Computed values

CdZn3O4 [R-3m], -2% biaxial strain in the (0001) plane by SevenNet-0+D3(BJ) (machine-learned potential) → volume 10.5 Å³ per atom
Sr3Ni2O5 [Cmmm] by DFT (PBEsol) (remark: doubtful) → volume 13.4 Å³ per atom
W3CrB4 [Imm2], +1.5% uniaxial strain along [100] by DFT (r2SCAN) → volume 10.0 Å³ per atom
Cu3Au-type ZrIr₃, at 2 GPa by DFT (r2SCAN) → volume 15.4 Å³ per atom; vs experimental value: ZrIr3 (Pm-3m) at ambient pressure: volume = 15.33 Å³/atom (diffraction)
NbW₂Pt₂Al₄ [C222, No. 21], at 2 GPa by DFT (PBEsol) → volume 15.2 Å³ per atom
R-niobia by PET-OMat-S+D3(BJ) (machine-learned potential) → volume 14.5 Å³ per atom; vs experimental value: volume = 14.64 Å³/atom (diffraction)
RbSbTe₂ [R3m, No. 160] by PET-OMat-S (machine-learned potential) → volume 38.6 Å³ per atom
CoPt₃ [P4/mmm, No. 123] by rSCAN → volume 14.3 Å³ per atom; vs experimental value: CoPt3 (Pm-3m): volume = 14.06 Å³/atom (diffraction)
wurtzite-stannite Cu₂CdSiS₄, +0.75% (010) biaxial strain by DFT (r2SCAN) → volume 19.3 Å³ per atom; vs experimental value: unstrained Cu2CdSiS4 (Pmn21): volume = 19.24 Å³/atom (diffraction)
Ni₂AgCu₅ [Pmm2, No. 25], [100] axis strained uniaxially by -3% by DFT (r2SCAN) → volume 11.8 Å³ per atom
Sc2FeTl4Sn2 [I4/mmm] by MACE-MPA-0 (machine-learned potential) → volume 24.6 Å³ per atom
C₂Cl₆Zn [P2₁/c, No. 14], at 2 GPa by HSE06+D3 → volume 22.3 Å³ per atom